Simulation summary

DFT-HSE06 gives stannite-type silver zinc tin sulfide a computed minimum vertical gap between the valence and conduction bands of 1.34 eV and a computed band-gap energy (incl. SOC) of 1.33 eV.
DFT-HSE06 gives cubic silver molybdate (space group #227) a computed minimum vertical gap between the valence and conduction bands of 3.60 eV and a computed band-gap energy (incl. SOC) of 3.51 eV. Experimentally, it has an optical gap of 3.38 eV (the highest of five samples, the lowest being 3.30 eV, at an unstated temperature, by diffuse reflectance, on a powder).
DFT-HSE06 predicts that trigonal KNaTeO3 (space group #147) has a computed minimum vertical gap between the valence and conduction bands of 5.00 eV and a computed band-gap energy (incl. SOC) of 4.68 eV.
HSEsol predicts that Bi12In20PoSe47 (space group P1) has a computed minimum vertical gap between the valence and conduction bands of 1.70 eV, a volumetric mass density of 6.31 g/cm^3 and a decomposition energy ΔEd (compound minus competing phases) of 90 meV atom⁻¹.
DFT-HSE06 gives monoclinic CuScW2O8 (space group #15) a computed minimum vertical gap between the valence and conduction bands of 2.04 eV.
DFT-HSE06 predicts that Ag2CdGeTe3Se (space group Cm) has a computed minimum vertical gap between the valence and conduction bands of 0.64 eV.
DFT-HSE06 gives tetragonal tristrontium aluminate (space group #139) a computed minimum vertical gap between the valence and conduction bands of 3.86 eV and a computed band-gap energy (incl. SOC) of 3.68 eV. When Sr3Al2O6 (Pa-3) is measured, the band gap is 6.3 eV.
DFT-HSE06 predicts that stannite-type Cu2HgSnS4 has a computed minimum vertical gap between the valence and conduction bands of 0.80 eV, a computed band-gap energy (incl. SOC) of 0.79 eV, a volumetric mass density of 5.52 g/cm^3 and a decomposition energy ΔEd (compound minus competing phases) of -20 meV atom⁻¹. In experiments on Cu2HgSnS4 (I-42m), the optical gap is 0.9 eV (at an unstated temperature), the band gap is 0.83 eV (powder, UV/Vis/NIR diffuse reflectance) and the density is 5.66 g/cm³ (tetragonal, X-ray density).
DFT-HSE06 gives cubic KNa2Sb (space group #225) a computed minimum vertical gap between the valence and conduction bands of 1.41 eV and a computed band-gap energy (incl. SOC) of 1.22 eV. Measurements on KNa2Sb (Fm-3m) find a band gap of 1.0 eV (cubic, AlCu2Mn type, p-type) and a band gap of 1.0 eV.
DFT-HSE06 gives Sc3RhO6 (space group R-3) a computed minimum vertical gap between the valence and conduction bands of 3.86 eV.
B3LYP predicts that orthorhombic Zn2GaO2N (space group #36) has a computed minimum vertical gap between the valence and conduction bands of 2.86 eV, a computed band-gap energy (incl. SOC) of 2.86 eV, a volumetric mass density of 5.63 g/cm^3 and a decomposition energy ΔEd (compound minus competing phases) of 17 meV atom⁻¹.
DFT-HSE06 gives monoclinic Cu2GeTeS2 (space group #9) a computed minimum vertical gap between the valence and conduction bands of 0.47 eV and a computed band-gap energy (incl. SOC) of 0.44 eV.
DFT-r2SCAN predicts that PbBiO2Cl (space group Cmcm) has a computed minimum vertical gap between the valence and conduction bands of 2.57 eV. When it is measured, the optical gap is 2.45 eV (at an unstated temperature, by diffuse reflectance, on a powder).
DFT-HSE06 predicts that triclinic MgGaF5 (space group #2) has a computed minimum vertical gap between the valence and conduction bands of 7.98 eV.
DFT-HSE06 gives Zn2P2S6 (space group R-3) a computed minimum vertical gap between the valence and conduction bands of 3.60 eV.
DFT-HSE06 gives Li2CdGeSe4 (space group Pmn21) a computed minimum vertical gap between the valence and conduction bands of 2.53 eV. Experiment gives Li2CdGeSe4 (Pna21) a band gap of 2.5 eV (powder, diffuse reflectance).
r2SCAN+rVV10 predicts that In3GaO6 (space group R-3) has a computed minimum vertical gap between the valence and conduction bands of 2.11 eV.
r2SCANh predicts that Cu2ZnGeSe4 (space group I-4) (no spin) has a computed minimum vertical gap between the valence and conduction bands of 1.01 eV and a volumetric mass density of 5.55 g/cm^3. Experimentally, Cu2ZnGeSe4 (tetragonal) has a density of 5.54 g/cm³ (calculated from lattice parameters). Experimentally, Cu2ZnGeSe4 (I-4) has a band gap of 1.38 eV (powder, diffuse reflectance).
DFT-HSE06 predicts that Mg2TeO5 (space group C2/c) has a computed minimum vertical gap between the valence and conduction bands of 4.56 eV and a computed band-gap energy (incl. SOC) of 4.41 eV.
DFT-HSE06 gives tetragonal SmBi2O4Br (space group #123) (remark: 4f levels left out) a computed minimum vertical gap between the valence and conduction bands of 2.82 eV and a computed band-gap energy (incl. SOC) of 2.02 eV.
HSE06+D3 gives tetradymite Bi14Te13S8 (space group R-3) a computed minimum vertical gap between the valence and conduction bands of 0.59 eV, a computed band-gap energy (incl. SOC) of 0.36 eV, a volumetric mass density of 7.76 g/cm^3 and a decomposition energy ΔEd (compound minus competing phases) of 24 meV atom⁻¹.
DFT-HSE06 gives monoclinic Bi2In3S7 (space group #12) a computed minimum vertical gap between the valence and conduction bands of 1.98 eV.
DFT-HSE06 gives Hf3GeO8 (space group I-42m) a computed minimum vertical gap between the valence and conduction bands of 6.57 eV and a computed band-gap energy (incl. SOC) of 6.37 eV.
DFT-HSE06 gives cubic bismuth platinate (space group #227) a computed minimum vertical gap between the valence and conduction bands of 2.28 eV, a computed band-gap energy (incl. SOC) of 1.84 eV, a volumetric mass density of 10.95 g/cm^3 and a decomposition energy ΔEd (compound minus competing phases) of -15 meV atom⁻¹.